According to LDA, TiAl (titanium monoaluminide) (P6̄m2, no. 187) (under biaxial strain of -3% in the (0001) plane, other dimensions fixed) has a lowest optical phonon at the zone centre (negative if imaginary) of 188.8 cm⁻¹.
According to PET-OMat-S (machine-learned potential), C₄NbTa₄Ti (C2/m, no. 12) has a bulk modulus of 245 GPa.
At the GGA-PBEsol level, Co₂Ni₂Si₅Ti₃ (Pmm2, no. 25) shows a density of states within about 0.4 eV of the Fermi level of 0.399 states/eV per atom.
According to CHGNet 0.3.0 (machine-learned potential), Mn₄Ni₃Pd (Im3̄m, no. 229) has a volume of 13.1 Å³/atom.
According to r²SCAN, MgCuO2 (P-6m2) (+2% biaxial strain in the (0001) plane) has a volume of 11.1 Å³/atom.
At the MACE-MPA-0 (machine-learned potential) level, AlInO₆Sn₂ (R3, no. 146) shows a volume of 12.8 Å³/atom.
At the GGA-PBE level, C₂Si₉Sn (P3, no. 143) (biaxial ε∥ = +1%, (0001) plane) shows a hole mass (harmonic mean over directions) of 0.329 m_e, an energy relative to the unstrained cell of 2.786 meV/atom and a mean in-plane stress, positive in tension of 2.577 GPa.
According to PET-MAD-S 1.6 (machine-learned potential), ZrN (P63/mmc) (-3% biaxial strain in the (0001) plane) has a volume of 11.4 Å³/atom. As measured, unstrained ZrN (Fm-3m) has a volume of 11.99 Å³/atom (diffraction).
According to PET-OMat-S (machine-learned potential), TaRuCN (P3m1) has an elastic constant C44 of 24.91 GPa, a Poisson's ratio (Hill average) of 0.407, a longitudinal speed of sound in a polycrystal of 5.084 km/s, a transverse speed of sound in a polycrystal of 2.009 km/s and an elastic Debye temperature of 307.1 K.
According to GFN1-xTB (tight binding), AlGaInP₃ (P3m1, no. 156) (biaxial ε∥ = +1%, (0001) plane) has an energy relative to the unstrained cell of 1.878 meV/atom and a mean in-plane stress, positive in tension of 1.304 GPa.
At the GGA-PBEsol level, HfSe₈Si₂Zr (Pmm2, no. 25) (pressurized to 7.5 GPa) shows a density of states within about 0.4 eV of the Fermi level of 0.279 states/eV per atom.
According to rSCAN, a 2D sheet of Sb₄Se₃Te₃ (-3% equibiaxial in-plane strain) has an electron affinity of 4.48 eV.
At the MACE-MPA-0 (machine-learned potential) level, CoFe₃NiPd (P4mm, no. 99) shows a bulk modulus of 154 GPa.
At the GGA-PBE level, Al₂O₆SnSr (I4̄2m, no. 121) shows a hole mass (harmonic mean over directions) of 1.207 m_e.
According to GGA-PBEsol, Al₂RhRu (Fm3̄m, no. 225) has an elastic Debye temperature of 553.9 K.
According to GGA-PBEsol, Pb₂FeTaO₆ (lead ferrotantalate) (P4/mmm, no. 123) (biaxial ε∥ = +2.4%, (001) plane) (remark: not the ground state) has a net magnetic moment of 0.34 μB/atom.